Cd2SnSiO6 in R3; MACE-MPA-0 (machine-learned potential); ΔE_f -1.75 eV per atom
BiTeCl (bismuth tellurochloride) in P63mc, free-standing 2D crystal, 2L; SevenNet-0+D3(BJ) (machine-learned potential); cleavage energy E_cl 0.26 J/m2
TiRuIrAl in Cmm2, neutral antisite Ir on the Ti sublattice, in-plane strain: +3.6% biaxial, plane: (110), cell size: 32 atoms, μ_i = μ_i(pure element); r²SCAN (remark: doubtful: it includes the strain energy of another functional's geometry); formation energy E_f 2.51 eV
Cd2HgCl6 in C2/m, free-standing 2D crystal, 1L nanosheet; PBEsol+D3(BJ); IP 7.71 eV
PtCoNi2Si4 in Pm; rSCAN; calculated E_gap 0.00 eV
TaNb3Se8 in P3m1, neutral Ta interstitial, 36-atom simulation cell; LDA; N(E) within ~0.4 eV of E_F 0.507 states/eV per atom
YAlIn2 in P4/mmm; PBE; N(E) within ~0.4 eV of E_F 0.416 states/eV per atom; G_H 31.43 GPa; isotropic Young's modulus in the Voigt–Reuss–Hill (VRH) scheme 80.01 GPa; mixing enthalpy with respect to Pm-3m YAl3 and Pm-3m YIn3 46.09 meV per atom; ν (Hill average) 0.273; isotropic aggregate V_P 4.038 km/s
Pt4SiGe3 in Pm; PET-OMat-S (machine-learned potential); G_H 44.67 GPa; isotropic Young's modulus in the Voigt–Reuss–Hill (VRH) scheme 121.8 GPa; maximum zone-centre vibrational frequency of the computational cell 359.0 1/cm; mixing enthalpy with respect to Pnma PtSi and Pnma PtGe 3.406 meV per atom; ν (Hill average) 0.364; isotropic aggregate V_P 4.014 km/s
Cd2SnO4 in Pbam, neutral O interstitial, 28-atom cell, from the pure elements; SevenNet-0+D3(BJ) (machine-learned potential); formation energy E_f 1.60 eV
WMoTe3S, sheet; PET-OMAD-S (machine-learned potential); E_mix (reference: WMoTe4 and WMoS4 sheets of the same type) -23.77 meV per atom
Cd3S2Se in P-3m1, (11-20)-oriented surface, 5.8 Å thin film; PET-OMAD-S (machine-learned potential); surface energy γ 0.75 J/m2
GeSi5N8 in F-43m, neutral antisite Ge on the Si sublattice (6-fold site), 28 atoms per supercell, pure elements as reference; PBEsol; formation energy E_f 2.91 eV
stannite copper cadmium tin sulfide; TPSS; calculated maximum bandgap in the neighbourhood of the Fermi energy 0.400 eV; calculated HOMO-LUMO gap 0.090 eV; vs measured: band gap = 1.45 eV
MgCdZnO3 in P21/m; WC; calculated maximum bandgap in the neighbourhood of the Fermi energy 1.031 eV; calculated HOMO-LUMO gap 1.031 eV
Si5C3SnGe in Cm; r²SCAN (remark: doubtful: it includes the strain energy of another functional's geometry); ΔE_f 0.26 eV per atom
BaSnF4 (barium tetrafluorostannate) in P4/nmm, free-standing 2D crystal, 2L; PBE+D3(BJ); IP 5.56 eV
Mg3ZnN in R-3m, neutral N-site vacancy, 40 atoms per supercell, pure elements as reference; LDA (remark: doubtful: it includes the strain energy of another functional's geometry); formation energy E_f 2.18 eV
wurtzite MgTe in P63mc, (10-10) surface, 12.0 Å film; WC; E_vac − E_CBM 3.50 eV
CaCdC2O6 in R-3; PBEsol; static k value 9.3
Sb2Te3 (antimony telluride) in R-3m, free-standing 2D crystal, 1L nanosheet; HSE06; IP 5.12 eV
Fe4Co in R-3m; PBE (remark: doubtful); N(E) within ~0.2 eV of E_F 0.537 states/eV per atom; spin polarisation in the vicinity of the Fermi level -5.96 %
Co2GaAs in P21; PBE; compression modulus 142 GPa
Mg3S2Se in P-3m1; WC; calculated maximum bandgap in the neighbourhood of the Fermi energy 2.043 eV; calculated HOMO-LUMO gap 2.043 eV
hcp lithium, (0001)-oriented surface, 20.0 Å thin film; r²SCAN; surface energy γ 0.50 J/m2
antifluorite Li2S in Fm-3m; PBE; maximum zone-centre vibrational frequency of the computational cell 498.5 1/cm
ZrSnSSe3 in Cm; LDA (remark: doubtful: it includes the strain energy of another functional's geometry); ΔE_f -0.88 eV per atom
HgZnTe2 in R3m, (11-20)-oriented surface, 4.4 Å thin film; WC; IP 5.21 eV
WSSe, neutral S-on-Se antisite in a sheet, 36-atom cell; HSEsol; calculated maximum bandgap in the neighbourhood of the Fermi energy 2.409 eV; calculated HOMO-LUMO gap 2.409 eV
Sn2Si3Ge5 in C2, C substituting for Ge (site 2 of 3), 10% C; r²SCAN; calculated maximum bandgap in the neighbourhood of the Fermi energy 0.312 eV; calculated HOMO-LUMO gap 0.312 eV
K2SnGeSb2 in P3m1, substitutional In on the Sn site (site 1 of 2), 1 out of 8; r²SCAN (remark: doubtful: the moment doesn't fit the electron count, so bands are partly filled on this k-mesh); total spin moment m_s of the cell 0.555 μB; largest local magnetic moment (spin contribution) 0.028 μB
CoCu, (11-20) surface slab, around 7 angstroms thick, outermost cobalt swapped out for nickel; PBE; calculated E_gap 0.00 eV
CoAl2 in P-3m1, (11-20)-oriented surface, 5.5 Å thin film; PBEsol; nearest-neighbor distance averaged over all atoms 2.364 Å; extent of the slab's atomic coordinates along the surface normal 4.272 Å; minimum atomic pair distance r_min 2.314 Å